Calculated properties

Formula & Space group & System & Functional & Remark & Result & experiment \\
\hline
IrIn6Sn2O8 & Fm-3m & - & SevenNet-0 (machine-learned potential) & without LO-TO splitting & highest Γ-point phonon frequency 520 cm⁻¹ & - \\
SnSi$_4$C$_5$ & P3m1, #156 & -2.4% isotropic strain within the (0001) plane & PBE & - & relative change in the (0001) interplanar spacing 0.584 % & - \\
BaAl$_2$ZrO$_6$ & P4/mmm, #123 & - & GW (G0W0@PBE) & - & computed VBM–CBM gap 3.01 eV & - \\
RbMg2AsSe & I-4m2 & -1.5% biaxial strain in the (001) plane & PBE+D3(BJ) & without LO-TO splitting & highest Γ-point phonon frequency 326 cm⁻¹ & - \\
fluorite-type silica & Fm$\bar{3}$m, #225 & - & PBE & - & relative total energy (C2/c phase taken as zero) 1280 meV per atom & - \\
Ta2MoOs & Fm-3m & - & PBEsol & - & mean atomic volume 16.0 Å^3/atom & - \\
Zr2GeSi3 & C2 & - & SevenNet-0 (machine-learned potential) & - & mean atomic volume 17.0 Å^3/atom & - \\
CdZnSeTe & R3m & +1.6% biaxial strain in the (0001) plane & revPBE+D3(BJ) & without LO-TO splitting & highest Γ-point phonon frequency 210 cm⁻¹ & - \\
zinc blende aluminum phosphide & - & +0.8% isotropic strain within the (111) plane & PBE & - & conduction-band effective mass 0.34 m_e & - \\
In$_3$Ga$_4$AlAs$_8$ & Pm, #6 & +2% (001) biaxial strain, out-of-plane dimension fixed & PBE & - & strain energy 7.879 meV per atom; half-trace of the in-plane stress tensor (compression negative) 2.428 GPa & - \\
manganese(II,III) oxide & Fdd2, #43 & under uniaxial strain of -2.4% in the [001] direction & PBEsol & - & computed VBM–CBM gap 0.70 eV & - \\
hcp copper & - & +1% isotropic strain within the (0001) plane & EAM (force field) & - & strain energy 1.864 meV per atom; half-trace of the in-plane stress tensor (compression negative) 2.495 GPa & - \\
tetragonal rutile vanadium dioxide & - & under uniaxial strain of -1.5% in the [001] direction & PBEsol & - & lattice parameter along the a axis 4.559 angstrom; lattice constant c 2.765 angstrom; D$_{calc}$ 4.794 g cm⁻³; nearest-neighbor distance averaged over all atoms 1.900 angstrom; minimum first-shell distance around O 1.900 angstrom; maximum distance from O to its first-shell neighbors 1.920 angstrom & unstrained VO2 (C4 (rutile type), P42/mnm): density = 4.65 g/cm³; unstrained VO2 (VO2 (R), rutile, P42/mnm): a = 4.53, c = 2.869 Å (polycrystal) \\
La$_4$PO$_4$Cl & C2/m, #12 & - & PBE & - & average La-site bond length (4 nearest neighbors) 2.378 angstrom & - \\
In$_2$CuO$_4$ & I4/mmm, #139 & - & PET-OMat-S (machine-learned potential) & - & mean atomic volume 11.9 Å^3/atom & volume = 13.51 Å³/atom (diffraction) \\
TiO2 & P3221 & - & r2SCAN & - & mean atomic volume 19.7 Å^3/atom & TiO2 (P42/mnm): volume = 10.41 Å³/atom (diffraction) \\